{"compound": "Sc4AgAl3", "space_group": "Pmmm", "method": "r²SCAN", "density of electronic states g(E) within roughly 0.4 eV on either side of the Fermi level [states/eV per atom]": 0.626}
{"compound": "CNNbTi", "space_group": "#12", "system": "Mn substitutional on Ti (Mn_Ti) (next to 5 C and 1 N), on 1 of 12 sublattice sites", "method": "r²SCAN+rVV10", "density of electronic states g(E) within roughly 0.4 eV on either side of the Fermi level [states/eV per atom]": 0.369, "DOS spin polarization near E_F [%]": 4.09, "net μ_spin per cell [μB]": 3.871, "maximum atom-resolved spin moment [μB]": 3.354}
{"compound": "Ga₃La", "space_group": "#194", "system": "Pb substitutional on Ga (Pb_Ga), on 1 of 18 sublattice sites", "method": "PET-OMat-S (machine-learned potential)", "substitution energy [eV]": 0.61}
{"compound": "CrRh2", "space_group": "Cmcm", "system": "(001) surface, 10.5 Å film", "method": "r²SCAN", "mean distance to the closest neighbouring atom [angstrom]": 2.535, "distance between the top and bottom atomic planes of the slab [angstrom]": 8.586, "minimum interatomic distance [angstrom]": 2.466}
{"compound": "In5GaAs2Sb4", "space_group": "C2", "method": "PET-MAD-S 1.6+D3(BJ) (machine-learned potential)", "G_VRH [GPa]": 23.17, "VRH-averaged elastic modulus E [GPa]": 60.06, "VRH Poisson's ratio": 0.296, "theoretical Vickers hardness (H_v, empirical model) [GPa]": 3.499, "longitudinal acoustic velocity (polycrystalline average) [km/s]": 3.742, "polycrystalline transverse sound velocity [km/s]": 2.014}
{"compound": "InAuZrTe3", "space_group": "P21/m", "system": "(010) surface, 8.1 Å film", "method": "HSE06", "E_vac − E_VBM [eV]": 5.25}
{"compound": "BC₂LaY", "space_group": "#107", "system": "neutral antisite La on the Y sublattice (La_Y), 25-site supercell", "method": "PBEsol", "density of electronic states g(E) within roughly 0.4 eV on either side of the Fermi level [states/eV per atom]": 0.282}
{"compound": "CdP2", "space_group": "Pna21", "method": "AM05", "remark": "doubtful: it includes the strain energy of another functional's geometry", "E_form [eV/atom]": -0.11}
{"compound": "V₉W", "space_group": "#11", "system": "(100) surface plane, 14.0 Å thick film", "method": "HSE06", "calculated energy gap [eV]": 0.00}
{"compound": "BiCoLa₃", "space_group": "#140", "method": "MACE-MPA-0 (machine-learned potential)", "remark": "doubtful; without LO-TO splitting", "top zone-centre optical mode [1/cm]": 125}
{"compound": "ordered Mg₀.₅Zn₀.₅Ag", "space_group": "#225", "system": "Cd substitutional on Mg (Cd_Mg), on 1 of 8 sublattice sites", "method": "r²SCAN", "substitution energy [eV]": 0.50}
{"compound": "TaMn4Zn", "space_group": "F-43m", "system": "neutral Zn-on-Ta antisite, 24-atom cell, from the pure elements", "method": "MACE-MPA-0 (machine-learned potential)", "E_form [eV]": 1.83}
{"compound": "Br₆Li₂U", "space_group": "#163", "system": "2D sheet, N = 2 layers", "method": "r²SCAN+D3(BJ)", "remark": "not the ground state", "direction-averaged hole mass m_h (harmonic mean) [m_e]": 5.083, "maximum atom-resolved spin moment [μB]": 1.957}
{"compound": "AlGa₅Mg₆", "space_group": "#71", "system": "(001) surface plane, 6.4 Å thick film", "method": "HSE06", "remark": "doubtful", "workfunction [eV]": 3.73}
{"compound": "Bi₂GeTe₄", "space_group": "#12", "method": "HSE06", "calculated energy gap [eV]": 1.04, "expt.": "Bi2GeTe4 (R-3m): band gap = 0.2 eV"}
{"compound": "Co₂Fe₃Ni₃", "space_group": "#99", "system": "(110) surface plane, 3.4 Å thick film", "method": "HSE06", "remark": "doubtful: it includes the strain energy of another functional's geometry", "surface energy σ [J/m^2]": 1.74}